* Ti$_4$SiSb$_2$ in I4/mcm: DFT (r2SCAN) (remark: the magnetic order is undecided) magnetization M 0.0 μB per atom
* Ta$_2$TiO$_7$ in P$\bar{1}$: hybrid DFT (HSE06) computed bandgap energy 4.0 eV
* Bi$_4$As$_2$Se$_3$ (0001) surface in P$\bar{3}$m1: r2SCAN+rVV10 valence band maximum below the vacuum level 5.9 eV
* Ba$_4$SrH$_4$(CN$_2$)$_3$ in R$\bar{3}$m: DFT (r2SCAN) density 3.54 g/cm^3, formation energy ΔE$_{cp}$ relative to the most competing phases 33 meV per atom, cohesive energy E$_c$ 4.75 eV per atom
* Sr2NBr in R-3m: DFT (r2SCAN) volume per atom 25 Å³ per atom [measured: volume = 24.37 Å³/atom (diffraction)]
* SrRbSb in P4/nmm: r2SCAN+rVV10 E$_f$ -1.0 eV per atom
* Al$_2$Cd$_3$Ge$_3$O$_{12}$ garnet: a hybrid's calculation of manganese's light (HSE06 ΔSCF on r2SCAN+U's structure, scaled to measurement) Mn²⁺ emission energy 2.21 eV
* W2Ni15AlSb2 in R-3m: DFT (r2SCAN) magnetization M 0.0 μB per atom